First-principles data

Calculations on K2VCl3F (Immm, no. 71) with r2SCAN meta-GGA (remark: not the ground state) yield a net magnetic moment of 0.43 μB/atom.
Calculations on Ti2TaNbC3 (R3m) with DFT (PBEsol) (remark: doubtful: the cell is unstable against strain in DFT) yield an elastic constant C11 of 420.2 GPa, an elastic constant C12 of 117.5 GPa, an elastic constant C13 of 144.3 GPa, an elastic constant C33 of 393.0 GPa and an elastic constant C44 of -70.87 GPa.
Calculations on a S atom occupying a F lattice site (site 3 of 3) in SrGaF5 (C2/c, no. 15) (substituted fraction x = 1/20) with r2SCAN meta-GGA yield a net spin moment of the cell of 1 μB and a largest spin moment on one atom of 0.637 μB.
With HSE06 hybrid DFT, we obtain for the (010) surface plane of ordered Pt3Ge1.5Si0.5 (Amm2, no. 38) (film 5.2 angstroms in thickness) a density of states within about 0.2 eV of the Fermi level of 0.281 states/eV per atom.
With r2SCAN meta-GGA, we obtain for Ti16Nb4C15N (Cm) a density of states within about 0.4 eV of the Fermi level of 0.361 states/eV per atom.
Calculations on a sheet of In6TeS2Se3 with mBEEF (remark: doubtful) yield an ionization energy of 6.23 eV.
Calculations on Mg2Th (Fd-3m, no. 227) with r2SCAN meta-GGA yield a density of states within about 0.4 eV of the Fermi level of 0.914 states/eV per atom.
Calculations on DyTaO4 (P2/c) with DFT (PBEsol) (remark: not the ground state) yield a lattice constant a of 5.112 Å, a lattice constant b of 5.437 Å, a lattice constant c of 5.287 Å, a density of 9.276 g/cm³, a mean distance to the nearest neighbour of 1.976 Å and a β of the conventional cell of 96.84 °. Experiment gives it a = 5.14 Å (on the paper's own axes).
Calculations on the (100) surface of Ti5Sn (Cmmm) (6.0 Å film) with HSE06 hybrid DFT (remark: doubtful: it includes the strain energy of another functional's geometry) yield a surface energy of 1.85 J/m2.
Calculations on a Ni atom occupying a Zn lattice site in ZnC (P63/mmc, no. 194) (Ni doping level: 25%) with r²SCAN+rVV10 yield a lattice constant a of 2.468 Å, a lattice constant c of 18.86 Å, a mean distance from the doped site to its 6 nearest neighbours of 2.468 Å and a change in volume per atom of -4.686 %.
With TM, we obtain for an Ir atom occupying a Cu lattice site in Cu3Sn (P63/mmc, no. 194) (substituted fraction x = 1/18) (remark: doubtful: it includes the strain energy of another functional's geometry) a substitution energy of 0.07 eV.
With HISS, we obtain for the neutral Sc vacancy (site 2 of 2) in YSc3Al2N6 (P2/m, no. 10) (24-atom supercell) a calculated widest gap near the Fermi level of 1.225 eV, a calculated gap between filled and empty levels of 0.000 eV and a largest spin moment on one atom of 0.479 μB.
With DFT (PBEsol), we obtain for the (101) surface plane of Sc5Ru4Ga (P4/mmm, no. 123) (film 9.4 angstroms in thickness) a work function of 3.70 eV.
Calculations on the (101) surface plane of Ca3Al2O6 (tricalcium aluminate) (I4/mmm, no. 139) (film 10.8 angstroms in thickness) with HSE06 hybrid DFT yield a mean distance to the nearest neighbour of 1.951 Å, a distance between the film's outermost nuclei of 10.50 Å and a shortest distance between two atoms of 1.745 Å.
Calculations on a neutral C vacancy (site 5 of 7) in Hf3TaNb3C7 (Cm) (42-atom cell) with r2SCAN meta-GGA yield a density of states within about 0.4 eV of the Fermi level of 0.258 states/eV per atom.
Calculations on ordered Ga0.2Al0.8P0.4Sb0.6 (Cm, no. 8) with HSE03 yield a calculated smallest direct gap of 1.502 eV and a hole mass (harmonic mean over directions) of 0.231 m_e.